Simulation summary

PBE+D3(BJ) run on Se [P3121], -2.4% biaxial strain in the (0001) plane finished: V/N = 23.4 Å^3/atom; vs experimental value: unstrained Se (P3121): volume 27.26 Å³/atom (diffraction)